Calculated properties

Compound & Symmetry & Case & measured & Theory & Poisson's ratio (Hill average) & Longitudinal speed of sound in a polycrystal [km/s] & Transverse speed of sound in a polycrystal [km/s] & Elastic Debye temperature [K] \\
\hline
rock-salt RbI & Fm-3m & - & Poisson's ratio 0.303 (rock salt, 298 K, Hill average of measured single-crystal constants, ultrasonic pulse), longitudinal speed of sound 2.245 km/s (298 K), transverse speed of sound 1.198 km/s (298 K), Debye temperature 107.8 K (NaCl structure, 0 K, from elastic constants, low-temperature limit) & LDA & 0.314 & 2.421 & 1.261 & 118.1 \\
δ-titanium mononitride & - & - & Poisson's ratio 0.25, longitudinal speed of sound 9.4 km/s (Brillouin scattering), transverse speed of sound 5.72 km/s (Brillouin scattering), Debye temperature 636 K (B1, calorimetric, computed per mole of metal atoms, not per mole of all atoms, low-temperature specific heat) & PBEsol & 0.222 & 10.19 & 6.090 & 954.1 \\
rock-salt strontium selenide & - & uniaxial [110] strain of -2.4% & - & PBEsol & 0.241 & 4.311 & 2.518 & 269.4 \\
boron nitride (BN) & F$\bar{4}$3m, #216 & -0.5% biaxial strain parallel to (111) & unstrained BN (cubic, F-43m): Poisson's ratio 0.12 (polycrystal, 298 K); unstrained BN (zinc blende, F-43m): longitudinal speed of sound 16000 m/s, or 16 km/s (orientational average, inelastic X-ray scattering), transverse speed of sound 10780 m/s (average calculated from measured elastic moduli); unstrained BN (zincblende, F-43m): Debye temperature 1700 K & PBEsol & 0.127 & 16.18 & 10.57 & 1919 \\
rock-salt cesium chloride & Fm$\bar{3}$m, #225 & - & CsCl (CsCl structure, Pm-3m): longitudinal speed of sound 2.839 km/s (polycrystal, derived from elastic constants and density, VRH average); CsCl (CsCl type, Pm-3m): Poisson's ratio 0.265 (286 K, Hill average from single-crystal constants, ultrasonic pulse), transverse speed of sound 1.594 km/s (286 K, Hill average from single-crystal constants, ultrasonic pulse), Debye temperature 174 K (calorimetric) & PBE & 0.276 & 2.585 & 1.438 & 133.6 \\
NbRu2Al & Fm-3m & at 9 GPa & - & PBEsol & 0.294 & 7.013 & 3.788 & 523.8 \\
C15 ZrV2 & Fd-3m & - & Debye temperature 230 K (from the room-temperature elastic constants, on a polycrystal) & PBEsol & 0.456 & 5.018 & 1.424 & 192.2 \\
CsCl-type ruthenium aluminide & - & - & Poisson's ratio 0.28 (polycrystal, experimental column of Table 8) & PBEsol & 0.276 & 6.826 & 3.796 & 532.8 \\
sodium iodide (NaI) & Fm$\bar{3}$m, #225 & - & Poisson's ratio 0.27 (cubic, polycrystal, 293 K), longitudinal speed of sound 2.72 km/s (298 K), transverse speed of sound 1.518 km/s (NaCl structure, polycrystal, derived from elastic constants and density, VRH average), Debye temperature 164 K (calorimetric, near 0 K, from T^3 law) & LDA & 0.280 & 2.950 & 1.631 & 172.6 \\
Ti$_3$Sb & Pm$\bar{3}$n, #223 & - & Debye temperature 251 K (polycrystal, calorimetric, T³ term of the low-temperature heat capacity) & PBEsol & 0.399 & 5.097 & 2.089 & 273.2 \\
lithium hydride (LiH) & Fm$\bar{3}$m, #225 & at a pressure of 5 GPa & LiH (Fm-3m) at ambient pressure: Poisson's ratio 0.106 (isotropic average of measured elastic constants), longitudinal speed of sound 10.67 km/s (polycrystal, 298 K, 6Li isotope, ultrasound), transverse speed of sound 7.18 km/s (polycrystal, 298 K, 6Li isotope, ultrasound), Debye temperature 1190 K (calorimetric, 7LiH, low-temperature value) & LDA & 0.111 & 11.80 & 7.807 & 1346 \\
rock-salt LiCl & Fm-3m & - & Poisson's ratio 0.248 (rock salt, 295 K, Hill average of single-crystal constants, ultrasonic pulse), longitudinal speed of sound 5.26 km/s (NaCl structure, polycrystal, derived from elastic constants and density, VRH average), transverse speed of sound 3.058 km/s (298 K), Debye temperature 422 K (calorimetric, limit T to 0 K) & PBEsol & 0.223 & 5.569 & 3.323 & 432.8 \\